Within r²SCAN, GaLi2Pt in F-43m is found to have a D(E) averaged from about 0.2 eV below to about 0.2 eV above E_F of 0.324 states/eV per atom and a mean magnitude of the group velocity on the Fermi surface of 9.103 10⁵ m/s.
Within LDA, MoN2Ti in P-6m2 is found to have a D(E) averaged from about 0.2 eV below to about 0.2 eV above E_F of 0.351 states/eV per atom and a mean magnitude of the group velocity on the Fermi surface of 2.077 10⁵ m/s.
CaRh2P2 in I4/mmm (on the lattice of BaRh2P2) was studied in r²SCAN, where its D(E) averaged from about 0.2 eV below to about 0.2 eV above E_F equals 0.603 states/eV per atom, its Drude plasma energy ħω_p averaged over directions equals 4.195 eV, its free-carrier plasma energy in the ab plane equals 4.231 eV, its c-axis Drude plasma frequency equals 4.121 eV, its direction-averaged resistivity scaling figure of merit (ρ_0λ) equals 14.72 10⁻¹⁶ Ω m² and its bulk resistivity × MFP, basal plane equals 13.95 10⁻¹⁶ Ω m².
Within optB88-vdW, GePt in P6_3mc (remark: doubtful) is found to have a D(E) averaged from about 0.2 eV below to about 0.2 eV above E_F of 0.339 states/eV per atom and a mean magnitude of the group velocity on the Fermi surface of 5.779 10⁵ m/s.
Within revPBE+D3(BJ), hcp Li (uniaxial [0001] strain of +3%) is found to have a D(E) averaged from about 0.2 eV below to about 0.2 eV above E_F of 0.457 states/eV per atom, a mean magnitude of the group velocity on the Fermi surface of 7.832 10⁵ m/s, a Drude plasma energy ħω_p averaged over directions of 6.845 eV, a free-carrier plasma energy in the ab plane of 6.955 eV, a c-axis Drude plasma frequency of 6.620 eV and a direction-averaged resistivity scaling figure of merit (ρ_0λ) of 8.846 10⁻¹⁶ Ω m². In experiments on unstrained Li (Im-3m), the plasma energy is 6.4 eV (Drude fit to optical data) and the plasma energy is 6.4 eV (by fitting optical data).
GeNbSi3W in P4mm was studied in revPBE, where its D(E) averaged from about 0.2 eV below to about 0.2 eV above E_F equals 0.242 states/eV per atom.
Ag in Fm-3m was studied in PBEsol, where its D(E) averaged from about 0.2 eV below to about 0.2 eV above E_F equals 0.263 states/eV per atom, its mean magnitude of the group velocity on the Fermi surface equals 14.17 10⁵ m/s, its Drude plasma energy ħω_p averaged over directions equals 9.213 eV and its direction-averaged resistivity scaling figure of merit (ρ_0λ) equals 8.325 10⁻¹⁶ Ω m². Experimentally, it has a plasma energy of 9.2 eV (Drude plasma energy).
C2NbTa in P-6m2 was studied in PBE, where its D(E) averaged from about 0.2 eV below to about 0.2 eV above E_F equals 0.844 states/eV per atom and its mean magnitude of the group velocity on the Fermi surface equals 3.439 10⁵ m/s.